First-principles data

At the PET-OMAD-S (machine-learned potential) level, aluminum antimonide (remark: without LO-TO splitting) shows a highest zone-center phonon of 309 cm⁻¹. In experiments on it, the highest zone-centre phonon is 319 cm⁻¹ (infrared reststrahlen reflectivity).